Simulation summary

[HSE06] Fe3SnAl2 in P4/mmm, No. 123 (remark: doubtful): cell volume per atom = 15.5 Å³ per atom
[LDA] CuPd2 in I4/mmm, No. 139, lattice fixed to that of PtPd2: density of states N(E) averaged over approximately EF ± 0.2 eV = 1.221 states/eV per atom, Fermi-surface average of vF = 3.082 10⁵ m/s
[bond-order (force field)] ZnTe in P6422, +2.4% biaxial strain in the (11-20) plane, other dimensions held (remark: doubtful: it relaxed to a cell whose proportions differ from the given one's by over 8%): softest optical mode frequency at q = 0 (negative if unstable) = 46.50 cm-1
[vdW-DF-cx] Mg4IrCu in I422, at 7.5 GPa: density of states N(E) averaged over approximately EF ± 0.2 eV = 0.213 states/eV per atom
[vdW-DF2] B2 TiRu in Pm-3m, +4.5% shear strain between [001] and [110]: softest optical mode frequency at q = 0 (negative if unstable) = 188.1 cm-1
[PBEsol] theta-Al2O3 in C2/m, No. 12, -2% equibiaxial strain in (001) (remark: without LO-TO splitting): highest-frequency Γ mode without LO–TO splitting = 820 cm-1; vs observed: unstrained Al2O3 (corundum, R-3c): highest zone-centre phonon 751 cm⁻¹ (ceramic, Raman backscattering)
[r2SCAN] LaPtGe2Sn in I4mm: cell volume per atom = 22.2 Å³ per atom
[SevenNet-0 (machine-learned potential)] GdRhH6 in R-3m, No. 166: cell volume per atom = 9.0 Å³ per atom
[PET-MAD-S 1.6 (machine-learned potential)] Cu2In2B in Immm, No. 71: softest optical mode frequency at q = 0 (negative if unstable) = 89.48 cm-1
[WC] Mg3Se2Te in Imm2, No. 44: direction-averaged hole mass mh (harmonic mean) = 0.726 m_0, G_VRH = 13.69 GPa, modulus of elasticity (Hill average) = 37.23 GPa, ν (Hill average) = 0.360, polycrystalline longitudinal sound velocity = 4.264 km/s
[r²SCAN+D3(BJ)] Be4SO3 in Amm2, No. 38: static dielectric constant κ = 8.8
[PBEsol+D3(BJ)] LuFClI in R3m, No. 160 (remark: doubtful): direction-averaged hole mass mh (harmonic mean) = 0.560 m_0
[DD-r²SCANH] scheelite-type BaMoO4 in I41/a, +1.6% uniaxial strain along [100]: calculated band-gap energy = 7.02 eV; vs observed: unstrained BaMoO4 (scheelite, I41/a): optical gap 4.5 eV (powder, ball-milled 5 h at 500 rpm, crystallite size 24 nm, UV-Vis absorption)
[HSE12] Ni3CuN in Pm-3m: softest optical mode frequency at q = 0 (negative if unstable) = 46.24 cm-1
[r2SCAN] SrCaI2Br2 in P-1: direction-averaged hole mass mh (harmonic mean) = 1.286 m_0
[r2SCAN] SnFe3Ge2 in P6/mmm, No. 191, uniaxially strained by -1% along [11-20]: cell parameter along the c axis = 4.051 Å, ρ = 7.631 g/cc, mean nearest-neighbour (NN) spacing = 2.525 Å, shortest Fe–neighbor distance in the first coordination shell = 2.515 Å, maximum first-shell Fe–neighbour separation r_max = 2.595 Å, strain averaged over the two transverse directions = 0.206 %
[r²SCAN+D3(BJ)] HfZrSe3Te in P3m1, No. 156, [1-100] axis strained by -2.25%, remaining dimensions unchanged: density of states N(E) averaged over approximately EF ± 0.2 eV = 0.159 states/eV per atom, E(ε) − E(0) = 4.790 meV per atom, uniaxial stress (tension positive) = -2.441 GPa
[WC] Sr3NF3 in Pm-3m: calculated band-gap energy = 1.22 eV
[r2SCAN] MgBeGe2AsP3 in P1, No. 1: K0 = 76 GPa
[HSE06] MgHfIrAl in F-43m, No. 216: calculated band-gap energy = 1.55 eV
[PET-MAD-S 1.6+D3(BJ) (machine-learned potential)] γ-GaSe, uniaxially strained by +1.6% along [11-20] (remark: without LO-TO splitting): highest-frequency Γ mode without LO–TO splitting = 302 cm-1; vs observed: unstrained GaSe (γ, R3m): highest zone-centre phonon 307.4 cm⁻¹ (single crystal, 298 K, A1 mode, Raman scattering)
[HSE06] ScPtCo2 in P4/mmm, No. 123, P = 10 GPa: calculated band-gap energy = 0.00 eV
[PBEsol] WRu in Cmmm, No. 65, lattice fixed to that of TaRu: λ = 0.386, electron mean free path λ (300 K) = 8.608 nm
[HSE06] CoSnF6 in R-3, No. 148 (remark: doubtful: it includes the strain energy of another functional's geometry): ΔHf = -2.60 eV per atom